DFT results

When B1 yttrium bismuthide is calculated with DFT-HSE06, the computed band gap is 0.00 eV. When it is measured, the band gap is 0 eV (metallic, no gap).

When Mg$_{2}$Ca$_{3}$ (No. 166) is calculated with r²SCAN+rVV10, the ρ is 1.67 g/cm³, the ΔE vs. competing phases is 40 meV per atom, the cohesive energy (E$_{coh}$) is 2.09 eV per atom and the electronic density of states at the Fermi level N(E$_{F}$) is 0.94 per eV per atom.

When NiFeCaAs$_{2}$ (No. 119) is calculated with DFT-r2SCAN, the highest magnetic moment on any atom is 2.58 Bohr magnetons, the magnetization is 0.00 T, the Fermi-level spin polarization magnitude is 0.0 % and the energy change from FM to the most stable non-FM ordering is -147 meV per magnetic atom. As measured, NiFeCaAs2 (alloy, I4/mmm) has a saturation moment per atom of 0.04 μB (1.8 K, SQUID magnetization isotherm).

We ran DFT-HSE06 on Li$_{2}$SiN$_{2}$ (No. 72) and found that its computed lowest direct bandgap is 5.64 eV and its ρ is 2.42 g/cm³.